{"formula": "Ti5NiBPb2", "sg": "Amm2", "xc": "PBE", "computed band gap [eV]": 0.00}
{"formula": "VFeSb", "sg": "F-43m", "case": "(110) surface plane, t_film = 10.2 Å", "xc": "PBE", "remark": "doubtful", "E_vac − E_F [eV]": 4.24}
{"formula": "NaMgP", "sg": "Cmc2_1", "xc": "BLYP", "computed band gap [eV]": 1.06}
{"formula": "2H-WS2", "sg": "P63/mmc", "case": "sheet, 3 layers", "xc": "r²SCAN+D3(BJ)", "ionization potential (IP) [eV]": 5.34, "lab value": "WS2 (R3m): ionisation energy 5.74 eV (film, 1 layer)"}
{"formula": "Au2Cu", "sg": "P-3m1", "xc": "PBEsol", "average volume per atom [Å3/atom]": 15.3}
{"formula": "Sn3PbSe4", "sg": "Pm-3m", "xc": "PET-OMAD-S (machine-learned potential)", "G_VRH [GPa]": 21.84, "polycrystalline Young's modulus (Hill) [GPa]": 56.97, "mixing energy relative to PbSe and SnSe in the Fm-3m structure [meV/atom]": 3.383, "Poisson's ratio (Voigt–Reuss–Hill average)": 0.304, "polycrystalline longitudinal sound velocity [km s⁻¹]": 3.380, "transverse acoustic velocity v_T in polycrystalline form [km s⁻¹]": 1.793}
{"formula": "Ti3NbCN3", "sg": "R3m", "case": "point defect Mo_Ti (site 1 of 3), substituted fraction x = 1/12", "xc": "PBEsol", "substitution energy [eV]": 2.99}
{"formula": "TiRuO4", "sg": "P-421m", "xc": "MACE-MPA-0 (machine-learned potential)", "bulk elastic modulus [GPa]": 210}
{"formula": "rhombohedral nickel sulphide", "case": "(11-20) surface plane, t_film = 9.4 Å", "xc": "optB86b-vdW", "remark": "doubtful: it includes the strain energy of another functional's geometry", "γ_surf [J/m^2]": 0.92}
{"formula": "ZnGe2SiTe2", "sg": "R3m", "case": "neutral point defect Te_Zn, 24 atoms per supercell, pure elements as reference", "xc": "LDA", "remark": "doubtful: it includes the strain energy of another functional's geometry", "defect formation enthalpy ΔH_f [eV]": 0.98}
{"formula": "Cd2PCl", "sg": "R3m", "case": "(11-20) surface, 10.8 Å film", "xc": "BLYP", "computed lowest direct bandgap [eV]": 0.841}
{"formula": "α-cristobalite germanium(IV) oxide", "xc": "PBEsol", "a-axis length [Å]": 4.966, "c-axis lattice parameter [Å]": 7.175, "lab value": "a = 4.99, c = 7.06 Å (α-cristobalite type)"}
{"formula": "CoAl2", "sg": "P-3m1", "case": "(11-20) surface, 4.1 Å film", "xc": "PBEsol", "magnetic moment per atom [μB per atom]": 0.32}
{"formula": "LiMoN2", "sg": "Cm", "case": "biaxially strained by +2% in the ordered crystal's own (10-10) plane", "xc": "LAK", "remark": "doubtful", "electronic DOS in a window of about ±0.4 eV centered on the Fermi energy [states/eV per atom]": 0.482}
{"formula": "W2Mo5", "sg": "C2/m", "case": "(001) surface plane, t_film = 15.7 Å", "xc": "PET-OMAD-S (machine-learned potential)", "γ_surf [J/m^2]": 3.37}
{"formula": "Zn2In2Se3S", "sg": "P4/mmm", "xc": "PBEsol", "transverse acoustic velocity v_T in polycrystalline form [km s⁻¹]": 2.323, "θ_D^el [K]": 281.4}
{"formula": "Mg2ZnO3", "sg": "Immm", "xc": "PBE", "a-axis length [Å]": 3.031, "b-axis length [Å]": 4.276, "c-axis lattice parameter [Å]": 9.076}
{"formula": "NaSbTe2", "sg": "P3m1", "case": "(11-20) surface, 15.6 Å film", "xc": "PBEsol", "remark": "doubtful: the cells may differ in a second way, such as a distortion that only some of them made, so their differences needn't come from the stated change", "γ_surf [J/m^2]": 0.06}
{"formula": "Ti8Al4CN3", "sg": "P-3m1", "case": "point defect Ga_Al (site 1 of 2), 25% Ga substitution", "xc": "PBEsol", "electronic DOS in a window of about ±0.4 eV centered on the Fermi energy [states/eV per atom]": 0.433}
{"formula": "Mg4AsCl5", "sg": "P31m", "case": "point defect S_Cl (site 2 of 2), substituted fraction x = 1/15", "xc": "PBEsol", "a-axis length [Å]": 7.470, "c-axis lattice parameter [Å]": 5.187, "average distance from the dopant site to its 3 nearest neighbors [Å]": 2.392, "change in average atomic volume [%]": 0.716}
{"formula": "SiGe", "sg": "Ama2", "case": "(010) surface plane, 22.2 Å film with H-terminated surfaces", "xc": "PBE", "electron affinity (EA) [eV]": 3.86}
{"formula": "LaCo2Ge", "sg": "R-3m", "xc": "vdW-DF", "remark": "doubtful: it includes the strain energy of another functional's geometry", "enthalpy of formation [eV per atom]": -0.19}
{"formula": "TaVWSi6", "sg": "I4mm", "case": "(110) surface plane, t_film = 6.8 Å", "xc": "BLYP", "E_vac − E_F [eV]": 3.61}
{"formula": "Ta2BP", "sg": "R-3m", "case": "neutral point defect C_i, supercell of 28 atoms", "xc": "AM05", "electronic DOS in a window of about ±0.4 eV centered on the Fermi energy [states/eV per atom]": 0.354}
{"formula": "KFe2S3", "sg": "Cmcm", "xc": "r²SCAN+rVV10", "remark": "doubtful", "electronic DOS in a window of about ±0.4 eV centered on the Fermi energy [states/eV per atom]": 0.560}
{"formula": "rhombohedral germanium(II) telluride", "case": "point defect Sb_Ge, substituted fraction x = 1/16", "xc": "PBEsol", "remark": "doubtful", "substitution energy [eV]": 0.46}
{"formula": "gamma-trisilicon tetranitride", "sg": "Fd-3m", "case": "point defect Al_Si (6-fold site), substituted fraction x = 1/12", "xc": "PBE", "remark": "doubtful: the moment doesn't fit the electron count, so bands are partly filled on this k-mesh", "net magnetic moment of the simulation cell (spin only) [μB]": 0.505, "maximum atom-resolved spin moment [μB]": 0.062}
{"formula": "Al2NP", "sg": "R3m", "case": "(11-20) surface plane, t_film = 6.9 Å", "xc": "HSE06", "electron affinity (EA) [eV]": 3.53}
{"formula": "NbSiC2", "sg": "P3m1", "xc": "PBE", "remark": "doubtful: it includes the strain energy of another functional's geometry", "enthalpy of formation [eV per atom]": 0.03}
{"formula": "Ga3As2Bi", "sg": "P1", "xc": "PBE", "a-axis length [Å]": 4.227, "b-axis length [Å]": 7.366, "c-axis lattice parameter [Å]": 11.18}
{"formula": "MnCo2Si", "case": "film, in (110) orientation,, roughly 8 angstroms thick", "xc": "optB86b-vdW", "E_vac − E_F [eV]": 4.98}
{"formula": "Al3N2As", "sg": "Imm2", "case": "neutral point defect As_Al (4-fold site), supercell of 30 atoms", "xc": "PBE", "electronic DOS in a window of about ±0.4 eV centered on the Fermi energy [states/eV per atom]": 0.111}